Calculated properties

[r2SCAN] ZnGeAs2 [Pna21, orthorhombic]: lattice thermal conductivity along the a axis at 300 K from the Boltzmann transport equation with r2SCAN = 16.85 W/mK, component of the lattice thermal conductivity tensor along b at 300 K (DFT-r2SCAN, BTE) = 16.45 W/mK, lattice contribution to the c-axis thermal conductivity at 300 K from Boltzmann transport theory at the r2SCAN level = 16.94 W/mK, thermal-conductivity-weighted median phonon mean free path at 300 K from r2SCAN BTE calculations = 218.2 nm, mean κ_lat at 300 K with no phonon–isotope scattering (r2SCAN phonon BTE) = 17.23 W/mK, Γ_4ph/Γ_total of heat-carrying phonons at 300 K (r2SCAN, BTE) = 8.2 %; vs expt.: ZnGeAs2 (I-42d): thermal conductivity 11 W/(m K) (300 K), thermal conductivity 0.11 W/(cm K) (300 K)
[r2SCAN] monoclinic Lu2O3 [C2/m, monoclinic]: lattice thermal conductivity along the a axis at 300 K from the Boltzmann transport equation with r2SCAN = 4.55 W/mK, component of the lattice thermal conductivity tensor along b at 300 K (DFT-r2SCAN, BTE) = 6.06 W/mK, lattice contribution to the c-axis thermal conductivity at 300 K from Boltzmann transport theory at the r2SCAN level = 4.38 W/mK, thermal-conductivity-weighted median phonon mean free path at 300 K from r2SCAN BTE calculations = 37.2 nm, mean κ_lat at 300 K with no phonon–isotope scattering (r2SCAN phonon BTE) = 5.00 W/mK, Γ_4ph/Γ_total of heat-carrying phonons at 300 K (r2SCAN, BTE) = 10.9 %; vs expt.: Lu2O3 (bixbyite, Ia-3): thermal conductivity 12.5 W/(m K) (303 K, undoped), thermal conductivity 12.5 W/(m K) (298 K)
[r2SCAN] Be6Al6C3Se5S4 [P1, triclinic]: lattice thermal conductivity along the a axis at 300 K from the Boltzmann transport equation with r2SCAN = 22.39 W/mK, component of the lattice thermal conductivity tensor along b at 300 K (DFT-r2SCAN, BTE) = 23.20 W/mK, lattice contribution to the c-axis thermal conductivity at 300 K from Boltzmann transport theory at the r2SCAN level = 15.33 W/mK, thermal-conductivity-weighted median phonon mean free path at 300 K from r2SCAN BTE calculations = 130.3 nm, mean κ_lat at 300 K with no phonon–isotope scattering (r2SCAN phonon BTE) = 22.29 W/mK, Γ_4ph/Γ_total of heat-carrying phonons at 300 K (r2SCAN, BTE) = 3.0 %
[r2SCAN+rVV10] BaMgHgSb2 [P3m1, trigonal] (remark: without scattering by electrons): lattice thermal conductivity along the a axis at 300 K from the Boltzmann transport equation with r2SCAN = 1.71 W/mK, component of the lattice thermal conductivity tensor along b at 300 K (DFT-r2SCAN, BTE) = 1.71 W/mK, lattice contribution to the c-axis thermal conductivity at 300 K from Boltzmann transport theory at the r2SCAN level = 1.02 W/mK, mean κ_lat at 300 K with no phonon–isotope scattering (r2SCAN phonon BTE) = 1.50 W/mK, r2SCAN Boltzmann-transport lattice thermal conductivity κl along the best-conducting direction at 300 K = 1.71 W/mK
[r2SCAN] Cd2ZnO3 [Imm2]: lattice thermal conductivity along the a axis at 300 K from the Boltzmann transport equation with r2SCAN = 12.37 W/mK, component of the lattice thermal conductivity tensor along b at 300 K (DFT-r2SCAN, BTE) = 9.08 W/mK, lattice contribution to the c-axis thermal conductivity at 300 K from Boltzmann transport theory at the r2SCAN level = 9.93 W/mK, thermal-conductivity-weighted median phonon mean free path at 300 K from r2SCAN BTE calculations = 37.8 nm, mean κ_lat at 300 K with no phonon–isotope scattering (r2SCAN phonon BTE) = 10.77 W/mK, Γ_4ph/Γ_total of heat-carrying phonons at 300 K (r2SCAN, BTE) = 15.0 %
[r2SCAN+rVV10] SbAsTe3 [C2/m]: lattice thermal conductivity along the a axis at 300 K from the Boltzmann transport equation with r2SCAN = 0.51 W/mK, component of the lattice thermal conductivity tensor along b at 300 K (DFT-r2SCAN, BTE) = 1.77 W/mK, lattice contribution to the c-axis thermal conductivity at 300 K from Boltzmann transport theory at the r2SCAN level = 0.91 W/mK, thermal-conductivity-weighted median phonon mean free path at 300 K from r2SCAN BTE calculations = 12.6 nm, mean κ_lat at 300 K with no phonon–isotope scattering (r2SCAN phonon BTE) = 1.06 W/mK, Γ_4ph/Γ_total of heat-carrying phonons at 300 K (r2SCAN, BTE) = 9.7 %
[r2SCAN+rVV10] CsTl3Sn4S6 [P-1, triclinic]: lattice thermal conductivity along the a axis at 300 K from the Boltzmann transport equation with r2SCAN = 0.37 W/mK, component of the lattice thermal conductivity tensor along b at 300 K (DFT-r2SCAN, BTE) = 0.32 W/mK, lattice contribution to the c-axis thermal conductivity at 300 K from Boltzmann transport theory at the r2SCAN level = 0.64 W/mK, thermal-conductivity-weighted median phonon mean free path at 300 K from r2SCAN BTE calculations = 9.9 nm, mean κ_lat at 300 K with no phonon–isotope scattering (r2SCAN phonon BTE) = 0.44 W/mK, Γ_4ph/Γ_total of heat-carrying phonons at 300 K (r2SCAN, BTE) = 12.8 %
[r2SCAN+rVV10] stannite-type Cu2HgSiTe4: lattice thermal conductivity along the a axis at 300 K from the Boltzmann transport equation with r2SCAN = 2.81 W/mK, component of the lattice thermal conductivity tensor along b at 300 K (DFT-r2SCAN, BTE) = 2.81 W/mK, lattice contribution to the c-axis thermal conductivity at 300 K from Boltzmann transport theory at the r2SCAN level = 2.21 W/mK, thermal-conductivity-weighted median phonon mean free path at 300 K from r2SCAN BTE calculations = 83.2 nm, mean κ_lat at 300 K with no phonon–isotope scattering (r2SCAN phonon BTE) = 2.64 W/mK, Γ_4ph/Γ_total of heat-carrying phonons at 300 K (r2SCAN, BTE) = 22.4 %
[r2SCAN] Be2GeO4 [Pnnm, orthorhombic]: lattice thermal conductivity along the a axis at 300 K from the Boltzmann transport equation with r2SCAN = 14.41 W/mK, component of the lattice thermal conductivity tensor along b at 300 K (DFT-r2SCAN, BTE) = 16.91 W/mK, lattice contribution to the c-axis thermal conductivity at 300 K from Boltzmann transport theory at the r2SCAN level = 40.34 W/mK, thermal-conductivity-weighted median phonon mean free path at 300 K from r2SCAN BTE calculations = 68.5 nm, mean κ_lat at 300 K with no phonon–isotope scattering (r2SCAN phonon BTE) = 24.65 W/mK, Γ_4ph/Γ_total of heat-carrying phonons at 300 K (r2SCAN, BTE) = 8.2 %
[r2SCAN+rVV10] Sn3Te2Se [Pnma, orthorhombic]: lattice thermal conductivity along the a axis at 300 K from the Boltzmann transport equation with r2SCAN = 0.58 W/mK, component of the lattice thermal conductivity tensor along b at 300 K (DFT-r2SCAN, BTE) = 1.45 W/mK, lattice contribution to the c-axis thermal conductivity at 300 K from Boltzmann transport theory at the r2SCAN level = 0.89 W/mK, thermal-conductivity-weighted median phonon mean free path at 300 K from r2SCAN BTE calculations = 13.9 nm, mean κ_lat at 300 K with no phonon–isotope scattering (r2SCAN phonon BTE) = 0.99 W/mK, Γ_4ph/Γ_total of heat-carrying phonons at 300 K (r2SCAN, BTE) = 15.9 %
[r2SCAN] MnSiN2 [Pna21, orthorhombic] (remark: without scattering by spins): lattice thermal conductivity along the a axis at 300 K from the Boltzmann transport equation with r2SCAN = 43.83 W/mK, component of the lattice thermal conductivity tensor along b at 300 K (DFT-r2SCAN, BTE) = 41.12 W/mK, lattice contribution to the c-axis thermal conductivity at 300 K from Boltzmann transport theory at the r2SCAN level = 44.63 W/mK, mean κ_lat at 300 K with no phonon–isotope scattering (r2SCAN phonon BTE) = 43.27 W/mK, r2SCAN Boltzmann-transport lattice thermal conductivity κl along the best-conducting direction at 300 K = 44.63 W/mK
[r2SCAN] BaLa4Si3O13 [P-3, trigonal]: lattice thermal conductivity along the a axis at 300 K from the Boltzmann transport equation with r2SCAN = 1.61 W/mK, component of the lattice thermal conductivity tensor along b at 300 K (DFT-r2SCAN, BTE) = 1.61 W/mK, lattice contribution to the c-axis thermal conductivity at 300 K from Boltzmann transport theory at the r2SCAN level = 1.79 W/mK, thermal-conductivity-weighted median phonon mean free path at 300 K from r2SCAN BTE calculations = 31.6 nm, mean κ_lat at 300 K with no phonon–isotope scattering (r2SCAN phonon BTE) = 1.68 W/mK, Γ_4ph/Γ_total of heat-carrying phonons at 300 K (r2SCAN, BTE) = 12.5 %
[r2SCAN+rVV10] BiCuS2 [Pnma, orthorhombic]: lattice thermal conductivity along the a axis at 300 K from the Boltzmann transport equation with r2SCAN = 2.92 W/mK, component of the lattice thermal conductivity tensor along b at 300 K (DFT-r2SCAN, BTE) = 4.30 W/mK, lattice contribution to the c-axis thermal conductivity at 300 K from Boltzmann transport theory at the r2SCAN level = 1.82 W/mK, thermal-conductivity-weighted median phonon mean free path at 300 K from r2SCAN BTE calculations = 69.6 nm, mean κ_lat at 300 K with no phonon–isotope scattering (r2SCAN phonon BTE) = 3.02 W/mK, Γ_4ph/Γ_total of heat-carrying phonons at 300 K (r2SCAN, BTE) = 15.2 %; vs expt.: thermal conductivity 0.5 W/(m K) (300 K)
[r2SCAN+rVV10] In2AsP [P-4m2, tetragonal]: lattice thermal conductivity along the a axis at 300 K from the Boltzmann transport equation with r2SCAN = 38.68 W/mK, component of the lattice thermal conductivity tensor along b at 300 K (DFT-r2SCAN, BTE) = 38.68 W/mK, lattice contribution to the c-axis thermal conductivity at 300 K from Boltzmann transport theory at the r2SCAN level = 36.00 W/mK, thermal-conductivity-weighted median phonon mean free path at 300 K from r2SCAN BTE calculations = 949.9 nm, mean κ_lat at 300 K with no phonon–isotope scattering (r2SCAN phonon BTE) = 37.89 W/mK, Γ_4ph/Γ_total of heat-carrying phonons at 300 K (r2SCAN, BTE) = 33.0 %
[r2SCAN+rVV10] ZnSb2 [Pna21, orthorhombic]: lattice thermal conductivity along the a axis at 300 K from the Boltzmann transport equation with r2SCAN = 6.02 W/mK, component of the lattice thermal conductivity tensor along b at 300 K (DFT-r2SCAN, BTE) = 6.98 W/mK, lattice contribution to the c-axis thermal conductivity at 300 K from Boltzmann transport theory at the r2SCAN level = 7.66 W/mK, thermal-conductivity-weighted median phonon mean free path at 300 K from r2SCAN BTE calculations = 192.1 nm, mean κ_lat at 300 K with no phonon–isotope scattering (r2SCAN phonon BTE) = 6.95 W/mK, Γ_4ph/Γ_total of heat-carrying phonons at 300 K (r2SCAN, BTE) = 9.4 %
[r2SCAN+rVV10] Rb2SnTe4 [P21/m]: lattice thermal conductivity along the a axis at 300 K from the Boltzmann transport equation with r2SCAN = 0.23 W/mK, component of the lattice thermal conductivity tensor along b at 300 K (DFT-r2SCAN, BTE) = 0.43 W/mK, lattice contribution to the c-axis thermal conductivity at 300 K from Boltzmann transport theory at the r2SCAN level = 0.33 W/mK, thermal-conductivity-weighted median phonon mean free path at 300 K from r2SCAN BTE calculations = 8.9 nm, mean κ_lat at 300 K with no phonon–isotope scattering (r2SCAN phonon BTE) = 0.33 W/mK, Γ_4ph/Γ_total of heat-carrying phonons at 300 K (r2SCAN, BTE) = 13.0 %
[r2SCAN] MgMnTeO6 [P-31c, trigonal] (remark: without scattering by spins): lattice thermal conductivity along the a axis at 300 K from the Boltzmann transport equation with r2SCAN = 16.26 W/mK, component of the lattice thermal conductivity tensor along b at 300 K (DFT-r2SCAN, BTE) = 16.26 W/mK, lattice contribution to the c-axis thermal conductivity at 300 K from Boltzmann transport theory at the r2SCAN level = 6.36 W/mK, mean κ_lat at 300 K with no phonon–isotope scattering (r2SCAN phonon BTE) = 13.28 W/mK, r2SCAN Boltzmann-transport lattice thermal conductivity κl along the best-conducting direction at 300 K = 16.26 W/mK
[r2SCAN] Ba2Hf7O16 [R-3, rhombohedral]: lattice thermal conductivity along the a axis at 300 K from the Boltzmann transport equation with r2SCAN = 3.93 W/mK, component of the lattice thermal conductivity tensor along b at 300 K (DFT-r2SCAN, BTE) = 3.93 W/mK, lattice contribution to the c-axis thermal conductivity at 300 K from Boltzmann transport theory at the r2SCAN level = 6.15 W/mK, thermal-conductivity-weighted median phonon mean free path at 300 K from r2SCAN BTE calculations = 30.5 nm, mean κ_lat at 300 K with no phonon–isotope scattering (r2SCAN phonon BTE) = 4.68 W/mK, Γ_4ph/Γ_total of heat-carrying phonons at 300 K (r2SCAN, BTE) = 7.5 %
[r2SCAN+rVV10] Tb4FeCr3O12 [P21/c] (remark: without scattering by spins): lattice thermal conductivity along the a axis at 300 K from the Boltzmann transport equation with r2SCAN = 7.22 W/mK, component of the lattice thermal conductivity tensor along b at 300 K (DFT-r2SCAN, BTE) = 7.93 W/mK, lattice contribution to the c-axis thermal conductivity at 300 K from Boltzmann transport theory at the r2SCAN level = 6.99 W/mK, mean κ_lat at 300 K with no phonon–isotope scattering (r2SCAN phonon BTE) = 7.39 W/mK, r2SCAN Boltzmann-transport lattice thermal conductivity κl along the best-conducting direction at 300 K = 7.93 W/mK
[r2SCAN] zinc-blende GaN: lattice thermal conductivity along the a axis at 300 K from the Boltzmann transport equation with r2SCAN = 224.11 W/mK, component of the lattice thermal conductivity tensor along b at 300 K (DFT-r2SCAN, BTE) = 224.11 W/mK, lattice contribution to the c-axis thermal conductivity at 300 K from Boltzmann transport theory at the r2SCAN level = 224.11 W/mK, thermal-conductivity-weighted median phonon mean free path at 300 K from r2SCAN BTE calculations = 291.0 nm, mean κ_lat at 300 K with no phonon–isotope scattering (r2SCAN phonon BTE) = 323.23 W/mK, Γ_4ph/Γ_total of heat-carrying phonons at 300 K (r2SCAN, BTE) = 6.0 %; vs expt.: GaN (P63mc): thermal conductivity 2 W/(cm K) (single crystal, 1e+18 carriers per cm³, in the basal plane, 298 K, n-type, laser flash), thermal conductivity 200 W/(m K) (along c)
[r2SCAN] MgPtTeO6 [P321, trigonal]: lattice thermal conductivity along the a axis at 300 K from the Boltzmann transport equation with r2SCAN = 26.01 W/mK, component of the lattice thermal conductivity tensor along b at 300 K (DFT-r2SCAN, BTE) = 26.01 W/mK, lattice contribution to the c-axis thermal conductivity at 300 K from Boltzmann transport theory at the r2SCAN level = 24.96 W/mK, thermal-conductivity-weighted median phonon mean free path at 300 K from r2SCAN BTE calculations = 191.9 nm, mean κ_lat at 300 K with no phonon–isotope scattering (r2SCAN phonon BTE) = 26.30 W/mK, Γ_4ph/Γ_total of heat-carrying phonons at 300 K (r2SCAN, BTE) = 1.8 %
[r2SCAN] Mg3WN4 [Pmn21, orthorhombic]: lattice thermal conductivity along the a axis at 300 K from the Boltzmann transport equation with r2SCAN = 38.73 W/mK, component of the lattice thermal conductivity tensor along b at 300 K (DFT-r2SCAN, BTE) = 31.68 W/mK, lattice contribution to the c-axis thermal conductivity at 300 K from Boltzmann transport theory at the r2SCAN level = 41.81 W/mK, thermal-conductivity-weighted median phonon mean free path at 300 K from r2SCAN BTE calculations = 207.2 nm, mean κ_lat at 300 K with no phonon–isotope scattering (r2SCAN phonon BTE) = 38.80 W/mK, Γ_4ph/Γ_total of heat-carrying phonons at 300 K (r2SCAN, BTE) = 2.2 %
[r2SCAN+rVV10] CuIn2AsTe2 [I-4m2, tetragonal]: lattice thermal conductivity along the a axis at 300 K from the Boltzmann transport equation with r2SCAN = 9.74 W/mK, component of the lattice thermal conductivity tensor along b at 300 K (DFT-r2SCAN, BTE) = 9.74 W/mK, lattice contribution to the c-axis thermal conductivity at 300 K from Boltzmann transport theory at the r2SCAN level = 6.48 W/mK, thermal-conductivity-weighted median phonon mean free path at 300 K from r2SCAN BTE calculations = 130.8 nm, mean κ_lat at 300 K with no phonon–isotope scattering (r2SCAN phonon BTE) = 8.73 W/mK, Γ_4ph/Γ_total of heat-carrying phonons at 300 K (r2SCAN, BTE) = 18.3 %
[r2SCAN] MgAl2O4 spinel [Fd-3m, cubic]: lattice thermal conductivity along the a axis at 300 K from the Boltzmann transport equation with r2SCAN = 35.76 W/mK, component of the lattice thermal conductivity tensor along b at 300 K (DFT-r2SCAN, BTE) = 35.76 W/mK, lattice contribution to the c-axis thermal conductivity at 300 K from Boltzmann transport theory at the r2SCAN level = 35.76 W/mK, thermal-conductivity-weighted median phonon mean free path at 300 K from r2SCAN BTE calculations = 87.1 nm, mean κ_lat at 300 K with no phonon–isotope scattering (r2SCAN phonon BTE) = 36.21 W/mK, Γ_4ph/Γ_total of heat-carrying phonons at 300 K (r2SCAN, BTE) = 2.7 %; vs expt.: thermal conductivity 14.6 W/(m K) (spinel, 300 K), thermal conductivity 0.15 W/(cm K) (spinel, single crystal, 298 K)